{"formula": "beta-Si3N4", "sg": "P63/m", "case": "-2% uniaxial strain parallel to [0001]", "measured": "unstrained Si3N4 (P63/m): thermal conductivity = 29 W/(m K) (ceramic, hot-pressed sintered body), thermal conductivity = 69 W/(m K) (in the basal plane, 300 K); unstrained Si3N4 (β, P63/m): thermal conductivity = 180 W/(m K) (along c, from thermal diffusivity)", "xc": "r²SCAN", "frequency of the lowest Γ-point optical mode (negative values denote imaginary frequencies) [cm-1]": 188.8, "Tr(κL)/3 at room temperature [W/(m·K)]": 195.2, "basal-plane (⊥ c) lattice thermal conductivity at room temperature [W/(m·K)]": 132.8, "c-axis component of the lattice thermal conductivity tensor at room temperature [W/(m·K)]": 320.1, "mean κ_lat of the monoisotopic crystal at room temperature [W/(m·K)]": 205.4}
{"formula": "BiY2O2", "sg": "I4/mmm", "case": "under biaxial strain of -1.2% in the (100) plane", "xc": "HSE06", "frequency of the lowest Γ-point optical mode (negative values denote imaginary frequencies) [cm-1]": 61.76}
{"formula": "Ca6La3SrBa2", "sg": "I4mm", "xc": "CHGNet 0.3.0 (machine-learned potential)", "frequency of the lowest Γ-point optical mode (negative values denote imaginary frequencies) [cm-1]": 33.73}
{"formula": "TaAlO4", "sg": "Cmmm", "xc": "GGA-PBEsol", "frequency of the lowest Γ-point optical mode (negative values denote imaginary frequencies) [cm-1]": 99.17}
{"formula": "YSi", "sg": "Cmcm", "case": "fixed LuSi cell", "xc": "HISS", "frequency of the lowest Γ-point optical mode (negative values denote imaginary frequencies) [cm-1]": 175.3}
{"formula": "Zn2PdTa", "sg": "P4/mmm", "xc": "HSE06", "frequency of the lowest Γ-point optical mode (negative values denote imaginary frequencies) [cm-1]": 105.1}
{"formula": "Al2CF2", "sg": "P-3m1", "xc": "r²SCAN", "frequency of the lowest Γ-point optical mode (negative values denote imaginary frequencies) [cm-1]": 97.82, "average ε∞": 3.363, "static refractive index n(0) averaged over directions": 1.834}
{"formula": "InScAg2S4", "sg": "I-4", "xc": "r²SCAN", "frequency of the lowest Γ-point optical mode (negative values denote imaginary frequencies) [cm-1]": 31.78, "average ε∞": 6.000, "static refractive index n(0) averaged over directions": 2.450, "birefringence (ne − no)": -0.007}
{"formula": "ZnPd2In", "sg": "Fm-3m", "xc": "HSE06", "frequency of the lowest Γ-point optical mode (negative values denote imaginary frequencies) [cm-1]": 111.5}
{"formula": "tetragonal Pt2Si", "case": "+5.4% shear deformation between [110] and [001]", "xc": "GGA-PBEsol", "frequency of the lowest Γ-point optical mode (negative values denote imaginary frequencies) [cm-1]": 136.2}
{"formula": "Li2HgSiSe2Te2", "sg": "Fmm2", "case": "+1.2% shear strain between [010] and [100]", "xc": "GGA-PBEsol", "frequency of the lowest Γ-point optical mode (negative values denote imaginary frequencies) [cm-1]": 25.11}
{"formula": "AlNiPtTi", "sg": "F-43m", "xc": "PET-OMat-S (machine-learned potential)", "frequency of the lowest Γ-point optical mode (negative values denote imaginary frequencies) [cm-1]": 39.69}
{"formula": "ordered Sn0.25Ge0.5Si0.25S2", "sg": "P-4", "xc": "GGA-PBEsol", "frequency of the lowest Γ-point optical mode (negative values denote imaginary frequencies) [cm-1]": 58.00, "average ε∞": 5.987, "static refractive index n(0) averaged over directions": 2.447, "birefringence (ne − no)": 0.080}
{"formula": "SnGeSi2O8", "sg": "P2/m", "xc": "r²SCAN", "frequency of the lowest Γ-point optical mode (negative values denote imaginary frequencies) [cm-1]": 157.9, "Tr(κL)/3 at room temperature [W/(m·K)]": 32.80, "mean κ_lat of the monoisotopic crystal at room temperature [W/(m·K)]": 34.10}
{"formula": "Hf2LiIn", "sg": "P4/mmm", "xc": "HSE06", "frequency of the lowest Γ-point optical mode (negative values denote imaginary frequencies) [cm-1]": 89.91}
{"formula": "ordered ZnS0.8Te0.2", "sg": "P3m1", "case": "-2% uniaxial strain parallel to [1-100]", "xc": "r²SCAN", "frequency of the lowest Γ-point optical mode (negative values denote imaginary frequencies) [cm-1]": 22.98}
{"formula": "CuRhZrSc", "sg": "F-43m", "case": "under biaxial strain of +1.5% in the (001) plane", "xc": "HSE06", "frequency of the lowest Γ-point optical mode (negative values denote imaginary frequencies) [cm-1]": 62.89}
{"formula": "Hg4Mg2Se5S", "sg": "Cm", "case": "under biaxial strain of +1.5% in the (100) plane", "xc": "r²SCAN", "frequency of the lowest Γ-point optical mode (negative values denote imaginary frequencies) [cm-1]": 22.88}
{"formula": "Pd3NiIr4Si4", "sg": "I-42m", "xc": "PET-OMat-S (machine-learned potential)", "frequency of the lowest Γ-point optical mode (negative values denote imaginary frequencies) [cm-1]": -57.39}
{"formula": "Zn4Cd2S3Se3", "sg": "P3m1", "case": "(10-10) biaxial strain, ε∥ = +1%, ε⊥ = 0", "xc": "GGA-PBEsol", "frequency of the lowest Γ-point optical mode (negative values denote imaginary frequencies) [cm-1]": 28.02}
{"formula": "Al2In4NSbAs4", "sg": "Pm", "case": "+0.5% uniaxial strain parallel to [100]", "xc": "r²SCAN", "frequency of the lowest Γ-point optical mode (negative values denote imaginary frequencies) [cm-1]": 36.31}
{"formula": "K2SrCdBiSb", "sg": "I212121", "case": "on the lattice of K2CaCdBiSb", "xc": "r²SCAN", "frequency of the lowest Γ-point optical mode (negative values denote imaginary frequencies) [cm-1]": 45.49}
{"formula": "Sn2SiS2Se4", "sg": "P3m1", "xc": "PET-OMAD-S+D3(BJ) (machine-learned potential)", "frequency of the lowest Γ-point optical mode (negative values denote imaginary frequencies) [cm-1]": 28.00}
{"formula": "WO3", "sg": "Pbcn", "case": "+1% strain along [100], no Poisson relaxation", "xc": "r²SCAN", "frequency of the lowest Γ-point optical mode (negative values denote imaginary frequencies) [cm-1]": -35.98}